ScGa$_{2}$AlO$_{6}$ [R3, #146] by DFT (PBEsol) => ε$_{s}$ 15
BiAlO$_{3}$ [R3m, #160], -1.2% biaxial strain in the (0001) plane by HSE06@PBE => theoretical minimum direct band gap 4.045 eV
Sn$_{3}$PO$_{4}$F$_{3}$ [R3, #146], -1% biaxial strain in the (0001) plane by DFT (PBE) => mean atomic volume 19 Å3/atom; vs lab value: unstrained Sn3PO4F3 (R3): volume 17.34 Å³/atom (diffraction)
Fe$_{5}$CoPtMn [P4/mmm, #123] by SevenNet-0 (machine-learned potential) => softest optical mode frequency at q = 0 (negative if unstable) 55.58 cm⁻¹
HfSnGe$_{2}$O$_{8}$ [Cmm2, #35] by DFT (PBEsol) => ε$_{s}$ 18
TiO$_{2}$ (titanium(IV) oxide) [P4$_{2}$/mnm, #136], on the lattice of SnO2 by PET-OMat-S (machine-learned potential) => softest optical mode frequency at q = 0 (negative if unstable) -345.4 cm⁻¹
Hf2NbTi2C5 [R3m], -0.75% biaxial strain in the (0001) plane by MACE-MPA-0 (machine-learned potential) => ΔE vs. the undeformed cell 2.187 meV atom⁻¹, avg. in-plane stress (+ = tension) -4.134 GPa
CdSnO$_{3}$ (cadmium metastannate) [R32, #155] by r2SCAN meta-GGA (remark: doubtful: it includes the strain energy of another functional's geometry) => formation energy per atom -1.6 eV atom⁻¹
GaSn$_{2}$N [P6$_{3}$/mmc, #194] by DFT (PBE) => theoretical band gap 0.0 eV
TaHfC$_{2}$ [P$\bar{6}$m2, #187] by DFT (PBE) => theoretical density 11.43 g/cm³, average distance from each atom to its closest neighbor 2.181 Å, unit-cell edge length a 3.778 Å, unit cell dimension c 4.508 Å, average distance from the Hf site to its 5 nearest neighbors 2.210 Å; vs lab value: Ta0.5Hf0.5C (alloy, rock salt, Fm-3m): density 13.6 g/cm³ (X-ray diffraction)
Cr2AlSbSe6 [R3] by rSCAN (remark: doubtful: it includes the strain energy of another functional's geometry) => formation energy per atom -0.7 eV atom⁻¹
TaNbSiGe [Pmm2] by PET-OMAD-S (machine-learned potential) => formation energy per atom -0.3 eV atom⁻¹
MnFeSe$_{2}$ [P$\bar{3}$m1, #164] by DFT (PBE) => unit-cell edge length a 3.808 Å, unit cell dimension c 5.295 Å, theoretical density 6.712 g/cm³, average distance from each atom to its closest neighbor 2.523 Å, shortest bond length from Mn to its first coordination sphere 2.647 Å, maximum first-shell bond length around manganese 2.659 Å
Co$_{2}$Ni$_{6}$Si$_{3}$Ge [P3m1, #156] by DFT (PBE) => D(E) averaged from about 0.4 eV below to about 0.4 eV above E$_{F}$ 0.636 states/eV per atom
Co$_{3}$Cu [I4/mmm, #139], +1.6% biaxial strain in the (110) plane, other dimensions held by PET-OMat-S (machine-learned potential) => ΔE vs. the undeformed cell 7.396 meV atom⁻¹, avg. in-plane stress (+ = tension) 6.480 GPa
stannite-type copper manganese tin sulfide, +0.75% biaxial strain in the (100) plane by WC => D(E) averaged from about 0.2 eV below to about 0.2 eV above E$_{F}$ 0.104 states/eV per atom, spin polarization near E$_{F}$ 17.07 %, maximum local spin moment 4.252 Bohr magnetons; vs lab value: unstrained Cu2MnSnS4 (I-42m): ordered moment 4.28 μB (single crystal, for Mn, 2 K, single-crystal neutron diffraction)